GGA-PBEsol predicts that Li2PbO3 (Cmc21) (remark: doubtful) has a relative permittivity εr (electronic contribution, averaged over directions) of 4.732 and an orientationally averaged refractive index in the long-wavelength limit of 2.175.

r²SCAN gives Al3BAs4 (Cm) (on the lattice of Ga3BAs4) a bulk modulus B0 of 88 GPa.

vdW-DF2 predicts that GaBN2 (P-4m2) (+2% uniaxial strain along [110]) (remark: doubtful: the result may have an error that comes from the set-up or the analysis) has a harmonic mean of the directional hole effective masses of 0.587 m_e.

HSE predicts that LaAuO2 (Pnnm) has a computed Eg^dir of 3.379 eV.

Measurements on unstrained ZnTe (F-43m) find a volume of 28.22 Å³/atom (diffraction). MACE-MPA-0 (machine-learned potential) gives hexagonal ZnTe (P6₄22, #181) (-3% biaxial strain in the (10-10) plane) a volume per atom of 26 Å3/atom.

HSE gives trigonal GaSc₂F₉ (P3̄m1, #164) a volume per atom of 15 Å3/atom.

HSE gives orthorhombic HfBaSe₃ (Amm2, #38) a volume per atom of 28 Å3/atom.

r²SCAN gives orthorhombic ordered Ta₀.₅Nb₀.₅Mo (Pmmm, #47) (-2% biaxial strain in the (010) plane) an a of 3.152 angstrom, a lattice parameter b of 4.567 angstrom, a c of 4.546 angstrom, a calculated density of 11.82 g cm⁻³, a mean NN distance of 2.766 angstrom and a minimum distance from Nb to its nearest neighbors of 2.766 angstrom.